Computed values

Task: estimate the PBE result for InScGaAlSe6 (R3).
Answer: mean electron mass 0.12 m_e

Q: What does PBEsol give for Ga3InP4 (No. 160) (under biaxial strain of +3% in the (0001) plane)?
A: The lowest optical phonon at the zone centre (negative if imaginary) is 52.29 cm⁻¹.

Q: What does LDA give for KLaO2 (R-3m) (+2.4% biaxial strain in the (10-10) plane)?
A: The lattice constant a is 3.647 Å, the lattice constant c is 18.57 Å, the density is 4.801 g/cm³, the mean distance to the nearest neighbour is 2.511 Å, the shortest distance from K to its first shell of neighbours is 2.814 Å and the longest distance from K to its first shell of neighbours is 2.881 Å.
Experiment gives unstrained KLaO2 (α-NaFeO2 type, R-3m) a = 3.7, c = 18.71 Å (X-ray powder diffraction) and a density of 4.68 g/cm³ (powder, directly measured, not X-ray density).

Q: What does PBE give for rock-salt AlAs?
A: The density of states within about 0.2 eV of the Fermi level is 0.418 states/eV per atom, the mean Fermi velocity is 7.333 10⁵ m/s and the energy relative to the zinc blende structure is 279.2 meV/atom.

Q: What does GFN1-xTB (tight binding) give for O2Ti (No. 180)?
A: The volume is 17.0 Å³/atom.
Experimentally, O2Ti (P42/mnm) has a volume of 10.40 Å³/atom (diffraction).

Q: What does PW91 give for CSi9 (No. 8)?
A: The density of states within about 0.2 eV of the Fermi level is 0.032 states/eV per atom.

Task: estimate the PBEsol result for N2ScY (No. 156) (under biaxial strain of -1% in the (0001) plane).
Answer: lattice constant a 3.270 Å, lattice constant c 16.25 Å, density 5.361 g/cm³, mean distance to the nearest neighbour 2.308 Å, shortest distance from Sc to its first shell of neighbours 2.275 Å and longest distance from Sc to its first shell of neighbours 2.279 Å

Task: estimate the r2SCAN+D3(BJ) result for Mo4SSe7 (No. 6).
Answer: lattice constant a 5.687 Å, lattice constant b 3.284 Å, lattice constant c 12.95 Å, density 6.651 g/cm³, mean distance to the nearest neighbour 2.493 Å and β of the conventional cell 90.02 °

Q: What does SevenNet-0 (machine-learned potential) give for AlBiIn4P4 (No. 8)?
A: The shear modulus (Hill average) is 20.75 GPa and the Young's modulus (Hill average) is 54.57 GPa.

Task: estimate the PET-OMat-S (machine-learned potential) result for InN4Sc2Y (No. 119).
Answer: bulk modulus 166 GPa

Q: What does r²SCAN give for AuNiB (Pmn21) (on the lattice of PdNiB)?
A: The density of states within about 0.2 eV of the Fermi level is 0.223 states/eV per atom.

Q: What does PBEsol give for Al5CuNi2Ru2 (No. 10)?
A: The energy of formation is -0.61 eV/atom.

Q: What does PBE give for BCr3Sb (No. 63)?
A: The calculated gap between filled and empty bands at the mesh's k-points, which can be wider than the band gap (0 if under 0.1 eV) is 0.00 eV.

Q: What does AM05 give for NaSbSeTe (P3m1)?
A: The calculated smallest direct gap is 0.495 eV.

Q: What does PET-OMAD-S+D3(BJ) (machine-learned potential) give for BaHI (No. 129) (shear strain of +3.38% between the [100] and [001] directions)?
A: The energy relative to the unstrained cell is 1.872 meV/atom and the shear stress is 0.677 GPa.

Task: estimate the PET-OMAD-S (machine-learned potential) result for F6K2NaSc (No. 123) (P4/mmm chemical order, 67% hetero-pairs).
Answer: energy relative to the Fm-3m order 58.34 meV/atom

Q: What does r²SCAN give for Ca2O6SnTi (No. 25)?
A: The calculated band gap is 3.34 eV.

Task: estimate the MACE-MPA-0+D3(BJ) (machine-learned potential) result for CuAu-ordered GaAlN2 (P-4m2).
Answer: energy of formation -1.08 eV/atom

Task: estimate the MACE-MPA-0 (machine-learned potential) result for Ni4GeSi3 (R3) (+2.4% shear strain between [11-20] and [0001]).
Answer: energy relative to the unstrained cell 1.008 meV/atom and shear stress 1.158 GPa

Task: estimate the PBE result for ScNi6AsP3 (P-6m2) (+1.2% uniaxial strain along [0001]).
Answer: calculated band gap 0.00 eV

Q: What does PBE give for Ba3ZrHf2O9 (Cmmm)?
A: The volume is 14.9 Å³/atom.

Q: What does MACE-MPA-0 (machine-learned potential) give for NbO6RuSr2 (No. 12) (remark: without LO-TO splitting)?
A: The top optical phonon is 680 cm-1.

Q: What does PBEsol give for AsB3NP (No. 8)?
A: The energy of formation is -0.09 eV/atom.

Task: estimate the PET-OMat-S (machine-learned potential) result for Cd2Zn3S4Se (R3m) (-3.6% biaxial strain in the (0001) plane, other dimensions held).
Answer: energy relative to the unstrained cell 26.19 meV/atom and mean in-plane stress, positive in tension -5.449 GPa

Q: What does PBEsol give for GaO6Sc3 (No. 146) (in the In3GaO6 lattice)?
A: The hole mass (harmonic mean over directions) is 1.138 m_e.

Task: estimate the MACE-MPA-0 (machine-learned potential) result for CuO4S (No. 216).
Answer: energy of formation -1.13 eV/atom
Experiment gives CuO4S (orthorhombic, Pnma) a formation enthalpy of -769.9 kJ/mol, or -1.33 eV/atom (298 K).

Q: What does WC give for chalcopyrite ZnGeAs2 (I-42d) (remark: doubtful: the gap is so narrow that the bands may be crossed or inverted)?
A: The calculated smallest direct gap is 0.114 eV.
When it is measured, the band gap is 1.15 eV (chalcopyrite, 300 K).

Q: What does LDA give for cubic Laves phase Au2Pb (under biaxial strain of +3.6% in the (110) plane)?
A: The lowest optical phonon at the zone centre (negative if imaginary) is -29.11 cm⁻¹.

Task: estimate the SevenNet-l3i5 (machine-learned potential) result for Br3Ca2PSn (No. 123) (+1.5% strain along [100], no Poisson relaxation).
Answer: energy relative to the unstrained cell 1.384 meV/atom and uniaxial stress, positive in tension 0.969 GPa

Q: What does PBEsol give for Ge3N8Zr3 (No. 166)?
A: The hole mass (harmonic mean over directions) is 0.670 m_e, the shear modulus (Hill average) is 75.95 GPa, the Young's modulus (Hill average) is 202.9 GPa, the elastic constant C11 is 318.3 GPa and the elastic constant C12 is 151.8 GPa.

Q: What does PBE give for TaNbMn2Ru4 (R-3m) (-1% biaxial strain in the (0001) plane)?
A: The strain normal to the (0001) plane is 0.777 %.

Q: What does PET-OMat-S (machine-learned potential) give for Co3GaNbTa (No. 187)?
A: The shear modulus (Hill average) is 84.89 GPa, the Young's modulus (Hill average) is 222.6 GPa, the elastic constant C11 is 331.2 GPa, the elastic constant C12 is 111.2 GPa, the elastic constant C13 is 136.1 GPa and the elastic constant C33 is 340.2 GPa.